When the (010) face of AlNbO₄ (aluminium niobate) (Pnc2, no. 30) (11.5 Å film) is calculated with GGA-PBEsol, the mean distance to the closest neighbouring atom is 1.848 angstrom, the slab thickness between the outermost nuclei is 11.21 angstrom and the minimum interatomic distance is 1.779 angstrom.

We ran GGA-PBEsol on KNaPbN2 (P-4m2) and found that its DOS within ~0.4 eV of E_F is 0.320 states/eV per atom.

We ran GGA-PBE on FeB-type NiY(010) surface (Pnma, no. 62) (6.1 Å film) and found that its WF is 3.49 eV.

We ran GGA-PBE on a neutral nitrogen-site vacancy (next to 6 Zr) in Zr₂HfN₃ (P3̄m1, no. 164) (24-atom cell) and found that its DOS within ~0.4 eV of E_F is 0.354 states/eV per atom.

We ran LDA+U on a bismuth dopant on a titanium site in MoTiNa₂O₆ (R3, no. 146) (1 in 4) (remark: doubtful: the run may have ended in a false, metastable or unconverged electronic or spin state) and found that its total spin magnetic moment of the cell is 0.000 μB and its maximum site-projected spin moment is 0.000 μB.

When HgCdSSe (P3m1, no. 156) is calculated with PET-MAD-S 1.6 (machine-learned potential), the VRH shear modulus G is 14.63 GPa, the Young's modulus E in the Hill approximation is 40.14 GPa, the stiffness matrix element C11 is 73.08 GPa, the stiffness matrix element C12 is 44.81 GPa, the stiffness matrix element C13 is 37.70 GPa and the stiffness matrix element C33 is 83.29 GPa.

We ran GGA-PBE on the (111) surface of vacancy-ordered double perovskite Cs2TeCl6 (Fm-3m) (6.2 Å film) and found that its calculated minimum direct energy gap is 3.043 eV.

When ordered PbS₀.₅Se₀.₅ (R3̄m, no. 166) is calculated with PET-OMAD-S (machine-learned potential), the volume is 27.1 Å3/atom.

We ran HSE06@PBE on neutral antisite zinc on the cadmium sublattice in ordered Cd₀.₂₅Zn₀.₇₅O (P3m1, no. 156) (32-atom cell) and found that its calculated largest spacing between adjacent energy levels near the Fermi level is 2.007 eV and its calculated occupied-unoccupied gap is 2.007 eV. In experiments on Cd0.25Zn0.75O (alloy, P63mc), the band gap is 2.46 eV (film, near-band-edge luminescence).

We ran MACE-MPA-0 (machine-learned potential) on Al₄GeO₈ (C2/m, no. 12) and found that its volume is 10.2 Å3/atom.

We ran GGA-PBE on MoRe (R-3m) and found that its lattice parameter a is 2.794 angstrom, its unit-cell parameter c is 13.72 angstrom, its mass per unit volume is 15.16 g/cm3, its mean distance to the closest neighbouring atom is 2.794 angstrom and its minimum interatomic distance is 2.794 angstrom.

When a two-dimensional (2D) nanosheet of BiSbI₆ is calculated with WC, the VBM depth below vacuum is 6.38 eV.

We ran GGA-PBEsol on AuK₃Ge₄(100) surface (Pmmn, no. 59) (6.6 Å film) and found that its VBM depth below vacuum is 2.87 eV.

We ran PET-OMAD-S (machine-learned potential) on PtPdTe₂ (P3̄m1, no. 164) and found that its enthalpy of formation is -0.27 eV/atom.

We ran LDA on CoRu₃Mo₃(112̄0) surface (R3m, no. 160) (6.7 Å film) and found that its DOS within ~0.2 eV of E_F is 1.214 states/eV per atom, its degree of spin polarisation around E_F is -5.08 % and its maximum site-projected spin moment is 0.736 μB.

We ran GGA-PBEsol on neutral antisite antimony on the arsenic sublattice in Ga₃AsSb₂ (P3m1, no. 156) (24-atom cell, from the pure elements) (remark: doubtful: it includes the strain energy of another functional's geometry) and found that its formation energy E_f is 0.14 eV.